Calculated properties

r2SCAN+rVV10 gives HfTiNi2 [P21/m] an average volume per atom of 14.6 A^3/atom.

PET-OMat-S (machine-learned potential) gives orthorhombic Rb$_{2}$TlBr$_{3}$ [Immm, no. 71] an average volume per atom of 41.7 A^3/atom.

DFT-r2SCAN predicts that CaCu2S2 [P-3m1] has an average volume per atom of 17.1 A^3/atom.

DFT-r2SCAN gives monoclinic SrCaHfBiO$_{6}$ [Cm, no. 8] an average volume per atom of 14.2 A^3/atom.

DFT-r2SCAN predicts that trigonal HfZr$_{2}$SiC$_{4}$ [P3m1, no. 156] has an average volume per atom of 14.8 A^3/atom.

SevenNet-l3i5 (machine-learned potential) gives orthorhombic BaLa$_{3}$Sr$_{4}$Zn$_{2}$ [Amm2, no. 38] an average volume per atom of 41.2 A^3/atom.

DFT-HSE06 predicts that tetragonal Mg$_{2}$CdZn$_{2}$Se$_{5}$ [I$\bar{4}$m2, no. 119] has an average volume per atom of 25.5 A^3/atom.

DFT-PBEsol predicts that rhombohedral Ti$_{6}$GaC [R$\bar{3}$, no. 148] has an average volume per atom of 15.1 A^3/atom.

DFT-HSE06 predicts that monoclinic Zn$_{2}$ZrTiSn$_{2}$O$_{10}$ [Cm, no. 8] has an average volume per atom of 12.8 A^3/atom.

DFT-PBEsol gives rutile molybdenum dioxide [P4$_{2}$/mnm, no. 136] an average volume per atom of 11.2 A^3/atom. In experiments on it, the volume is 11.02 Å³/atom (diffraction).

DFT-PBEsol predicts that Hf5In2 [C2/m] has an average volume per atom of 21.4 A^3/atom.

DFT-r2SCAN gives tetragonal Nb$_{8}$Co [I4/mmm, no. 139] an average volume per atom of 17.1 A^3/atom.

HISS predicts that triclinic ordered In$_{0.8}$Ga$_{0.2}$ [P$\bar{1}$, no. 2] has an average volume per atom of 24.8 A^3/atom.

r2SCAN+D3(BJ) predicts that monoclinic TaMo$_{3}$S$_{4}$Se$_{4}$ [Pm, no. 6] has an average volume per atom of 19.5 A^3/atom.

DFT-PBEsol predicts that trigonal ordered AlP$_{0.25}$As$_{0.75}$ [P3m1, no. 156] has an average volume per atom of 22.2 A^3/atom.

DFT-PBEsol gives monoclinic ZnCd$_{3}$Hg$_{2}$O$_{6}$ [Cm, no. 8] an average volume per atom of 14.2 A^3/atom.

PET-OMAD-S (machine-learned potential) gives monoclinic Sr$_{3}$Rh$_{4}$Zn$_{2}$ [C2/m, no. 12] an average volume per atom of 21.5 A^3/atom.

MACE-MPA-0 (machine-learned potential) predicts that Co2Pt3NiCu2 [P-1] has an average volume per atom of 13.3 A^3/atom.

DFT-r2SCAN gives orthorhombic TiRh$_{6}$Al$_{5}$ [Cmmm, no. 65] an average volume per atom of 13.5 A^3/atom.

r2SCAN+SOC gives orthorhombic W$_{2}$AlGe$_{3}$ [Amm2, no. 38] an average volume per atom of 15.0 A^3/atom.

SevenNet-0 (machine-learned potential) gives tetragonal BeCd$_{4}$S$_{5}$ [I$\bar{4}$, no. 82] an average volume per atom of 23.3 A^3/atom.

SevenNet-0 (machine-learned potential) gives orthorhombic Ta$_{3}$CuAu$_{2}$Zn$_{6}$ [Cmmm, no. 65] an average volume per atom of 15.6 A^3/atom.

DFT-PBEsol predicts that tetragonal LaCuAuGe$_{2}$ [I$\bar{4}$m2, no. 119] has an average volume per atom of 19.0 A^3/atom.

DFT-PBEsol gives monoclinic TaNb$_{3}$Se$_{3}$S$_{3}$ [Pm, no. 6] an average volume per atom of 18.4 A^3/atom.

DFT-r2SCAN gives monoclinic Sr$_{2}$TeSeV$_{4}$O$_{16}$ [C2/m, no. 12] an average volume per atom of 15.1 A^3/atom.

PET-OMAD-S (machine-learned potential) gives TiRhAs [F-43m] an average volume per atom of 16.5 A^3/atom. Experimentally, TiRhAs (Pnma) has a volume of 14.88 Å³/atom (diffraction).

SevenNet-0 (machine-learned potential) gives rhombohedral gallium fluoride an average volume per atom of 12.5 A^3/atom. In the lab, GaF3 (R-3c) shows a volume of 11.77 Å³/atom (293 K, diffraction).

PET-OMat-S (machine-learned potential) predicts that trigonal Mo$_{3}$MnAl$_{2}$C$_{2}$ [P3m1, no. 156] has an average volume per atom of 12.8 A^3/atom.

MACE-MPA-0 (machine-learned potential) predicts that orthorhombic LaCo$_{2}$GeN [Cmcm, no. 63] has an average volume per atom of 14.3 A^3/atom.

DFT-HSE06 gives monoclinic ordered Sc$_{2}$Te$_{0.5}$Se$_{2.5}$ [C2, no. 5] an average volume per atom of 25.2 A^3/atom.

DFT-PBEsol predicts that hexagonal Hf$_{3}$Ir$_{2}$RhAl$_{3}$ [P$\bar{6}$2m, no. 189] has an average volume per atom of 16.7 A^3/atom.

r2SCAN+D3(BJ) gives MoW3S4Se4 [Pm] an average volume per atom of 19.3 A^3/atom.